Simulation summary

r²SCAN+rVV10 predicts that ordered SnSe0.25S0.75 (space group Pm, no. 6) has a mean atomic volume of 25 Å³/atom.

r²SCAN+rVV10 gives TaGa (space group Cmcm, no. 63) a mean atomic volume of 16 Å³/atom.

r2SCAN meta-GGA gives NiVO4 (space group C2/m, no. 12) a mean atomic volume of 11 Å³/atom.

HSE06 hybrid DFT predicts that Ba3Ga2O6 (space group I4/mmm) has a mean atomic volume of 15 Å³/atom.

r2SCAN meta-GGA predicts that Hf2CuSb3 (space group P-4m2, no. 115) has a mean atomic volume of 22 Å³/atom. Experimentally, it has a volume of 22.03 Å³/atom (diffraction).

r2SCAN meta-GGA predicts that PtSnSb (space group P2/m, no. 10) has a mean atomic volume of 24 Å³/atom.

r2SCAN meta-GGA gives Cd4ZnS5 (space group I-4) a mean atomic volume of 24 Å³/atom.

r2SCAN meta-GGA gives KPd4Se2 (space group Cmmm) a mean atomic volume of 20 Å³/atom.

HSE06 hybrid DFT predicts that Sr2GeO4 (space group Pna21, no. 33) has a mean atomic volume of 15 Å³/atom.

r2SCAN meta-GGA predicts that YZrGa3 (space group Cmcm, no. 63) has a mean atomic volume of 20 Å³/atom.

r2SCAN meta-GGA gives Ta2Ni3Rh3 (space group Pmmm, no. 47) a mean atomic volume of 13 Å³/atom.

r2SCAN meta-GGA gives Ba2MoO4 (space group I4/mmm, no. 139) (without spin polarization) a mean atomic volume of 16 Å³/atom.